compound, symmetry, system, functional, remark, result, expt.
tetragonal ScSi2NbO8, I-4m2, -, MACE-MPA-0 (machine-learned potential), -, softest optical mode frequency at q = 0 (negative if unstable) 144.7 cm⁻¹, -
WS2, -, nanosheet, rev-vdW-DF2, -, softest optical mode frequency at q = 0 (negative if unstable) 291.3 cm⁻¹, -
cubic Ba2TiRuO6, Fm-3m, -, GGA-PBEsol, -, softest optical mode frequency at q = 0 (negative if unstable) 137.4 cm⁻¹, -
trigonal Cd3Zn3SSe5, P3m1, -, GGA-PBEsol, -, softest optical mode frequency at q = 0 (negative if unstable) 18.41 cm⁻¹, -
tetragonal NbO2, I41/amd, -, SevenNet-0 (machine-learned potential), -, softest optical mode frequency at q = 0 (negative if unstable) -139.1 cm⁻¹, -
tetragonal SrNiSnH, P4/nmm, -, PET-OMat-S (machine-learned potential), -, softest optical mode frequency at q = 0 (negative if unstable) -45.31 cm⁻¹, -
rhombohedral ordered Sc0.5In0.5N, R-3m, biaxially strained by +3% in the (11-20) plane, r²SCAN, -, softest optical mode frequency at q = 0 (negative if unstable) 104.1 cm⁻¹, -
LiMg, P-6m2, +1.5% biaxial strain in the (10-10) plane, MEAM (force field), doubtful, softest optical mode frequency at q = 0 (negative if unstable) 50.07 cm⁻¹, -
L12 AlFe3, -, -, GGA-PBEsol, -, softest optical mode frequency at q = 0 (negative if unstable) 230.3 cm⁻¹, -
antifluorite K2Se, Fm-3m, -, GGA-PBEsol, -, softest optical mode frequency at q = 0 (negative if unstable) 120.7 cm⁻¹; ε∞ (isotropic average) 3.360; zero-frequency electronic refractive index (directional average) 1.833; optical anisotropy Δn (ne − no) 0.000, -
PtV2P2Br2, C2/m, -, SevenNet-l3i5 (machine-learned potential), -, softest optical mode frequency at q = 0 (negative if unstable) 70.46 cm⁻¹, -
rhombohedral graphite (C), -, biaxially strained by +1.5% in the (0001) plane, GFN1-xTB (tight binding), -, softest optical mode frequency at q = 0 (negative if unstable) 778.8 cm⁻¹, -
hexagonal ordered LuIn0.5Ga0.5O3, P-6m2, -, GGA-PBEsol, -, softest optical mode frequency at q = 0 (negative if unstable) -55.83 cm⁻¹, -
monoclinic Ta4VCr2N7, C2/m, -, MACE-MPA-0 (machine-learned potential), -, softest optical mode frequency at q = 0 (negative if unstable) -94.19 cm⁻¹, -
hexagonal MoSeTe, P-6m2, -, optB88-vdW, -, softest optical mode frequency at q = 0 (negative if unstable) 16.52 cm⁻¹, -
trigonal Te, P3121, -, rSCAN, -, softest optical mode frequency at q = 0 (negative if unstable) 84.02 cm⁻¹, -
rhombohedral PbAl2ZrO6, R32, -, SevenNet-l3i5 (machine-learned potential), -, softest optical mode frequency at q = 0 (negative if unstable) -227.9 cm⁻¹, -
CoPdNi2, R3m, -, EAM (force field), -, softest optical mode frequency at q = 0 (negative if unstable) 75.35 cm⁻¹, -
YScB2N4, P4/mmm, -, PET-OMAD-S (machine-learned potential), -, softest optical mode frequency at q = 0 (negative if unstable) -640.0 cm⁻¹, -
rhombohedral ordered Al0.5Ga0.5N, R-3m, -, GGA-PBEsol, -, softest optical mode frequency at q = 0 (negative if unstable) 197.2 cm⁻¹; ε∞ (isotropic average) 6.377; zero-frequency electronic refractive index (directional average) 2.525; optical anisotropy Δn (ne − no) 0.010, "Al0.5Ga0.5N (alloy, P63mc): electronic permittivity 4.4 (film, in the basal plane, infrared ellipsometry)"
hexagonal ordered Hg0.5Mg0.5S, P63mc, -, PET-OMAD-S (machine-learned potential), -, softest optical mode frequency at q = 0 (negative if unstable) 21.65 cm⁻¹, -
cubic AlN, Fm-3m, biaxially strained by -3% in the (110) plane, CHGNet 0.3.0 (machine-learned potential), -, softest optical mode frequency at q = 0 (negative if unstable) 301.9 cm⁻¹, -
zinc blende InN, -, "+3% biaxial strain in (111), no Poisson relaxation", GFN1-xTB (tight binding), -, softest optical mode frequency at q = 0 (negative if unstable) 395.2 cm⁻¹, -
hexagonal close-packed Ta, -, -, DFT-LDA, -, softest optical mode frequency at q = 0 (negative if unstable) -64.78 cm⁻¹, -